orthorhombic BaCuScS₃ (Cmcm, No. 63) by r²SCAN => volume 21.4 Å³/atom
ThHf2N4 (Cmcm) by HSE => volume 13.2 Å³/atom
tetragonal Zr₅Au₃ (P4/mmm, No. 123) by r²SCAN => volume 20.8 Å³/atom
monoclinic Ba₅Te₃I₃ (C2/m, No. 12) by r²SCAN => volume 47.0 Å³/atom
orthorhombic SrMgF₄ (Cmc2₁, No. 36) by r2SCAN+rVV10 => volume 13.0 Å³/atom; vs expt.: SrMgF4 (P21): volume = 13.31 Å³/atom (298 K, diffraction)
Cu2CoTeO6 (Ibca) by r2SCAN+U+rVV10 => volume 10.9 Å³/atom
trigonal NaSrLaBr₆ (P3, No. 143) by HSE => volume 29.5 Å³/atom
tetragonal YHfNi (P4/nmm, No. 129) by r2SCAN+rVV10 => volume 21.2 Å³/atom
GdAgTe2 (P-421m) by r²SCAN => volume 30.5 Å³/atom
tetragonal In₅Se₈ (P4̄2m, No. 111) by r2SCAN+rVV10 => volume 29.5 Å³/atom
kiddcreekite (Cu₆SnWS₈) by r²SCAN => volume 19.7 Å³/atom
tetragonal ScZr₂In (I4/mmm, No. 139) by r²SCAN => volume 22.5 Å³/atom